SrHgIn3 (#107) | SevenNet-0 (machine-learned potential) | formation energy -0.3 eV/atom
Ta4Cu5 (#139) | optB86b-vdW | N(E) within ~0.2 eV of EF 0.645 states/eV per atom
MgSbTe2I (#12) | HSE06 | formation energy -0.6 eV/atom
MgCu2SnS4 (#111) | LDA | computed band gap 0.3 eV [measured: MgCu2SnS4 (I-42m): band gap 1.6 eV]
C18H10Cl2O2S2 (#2), +0.75% uniaxial deformation along [100] | r2SCAN | directional harmonic mean hole mass ⟨1/mh*⟩⁻¹ 5.805 mₑ
LaAuO3 (#40) | PBEsol | average volume per atom 15 Å³/atom [measured: LaAuO3 (Pbcm): volume 15.02 Å³/atom (diffraction)]
SnPtS4 (#115) | r2SCAN | formation energy -0.5 eV/atom
AgCu3Au3In (#187), P = 3 GPa | optPBE-vdW | N(E) within ~0.2 eV of EF 0.226 states/eV per atom
P3-NaVS2, -2% uniaxial deformation along [11-20] | PBEsol (remark: not the ground state) | N(E) within ~0.2 eV of EF 0.928 states/eV per atom | ⟨vF⟩ 0.950 10⁵ m/s | spin polarization near EF 96.95 % | highest spin moment of any atom 1.806 Bohr magnetons | E_strain -1.009 meV per atom | uniaxial stress (+ tensile, − compressive) -0.326 GPa
Mg4GaSn5 (#123), +1% uniaxial deformation along [110] | PET-OMAD-S (machine-learned potential) | E_strain 0.112 meV per atom | uniaxial stress (+ tensile, − compressive) 0.146 GPa
Sr2Ti2Sb2OF2 (#139), +2.25% isotropic strain within the (001) plane | LDA (VWN) | computed band gap 0.0 eV
Pd2GeS6 (C2/m) | LDA (remark: doubtful: it includes the strain energy of another functional's geometry) | formation energy -0.5 eV/atom
C10H24Cu2N4O8 (P-1), at 8 GPa | rVV10 (remark: not the ground state; doubtful) | average volume per atom 7 Å³/atom [measured: C10H24Cu2N4O8 (P-1) at ambient pressure: volume 8.57 Å³/atom (123 K, diffraction)]
CuRhAl4 (Cmmm) | HSE06 (remark: doubtful: it includes the strain energy of another functional's geometry) | formation energy -0.6 eV/atom
Ga3InN2As2 (Pm) | r2SCAN | average distance from the In site to its first coordination shell 2.175 Å
Al4BN4P (#160) | PBEsol | average volume per atom 11 Å³/atom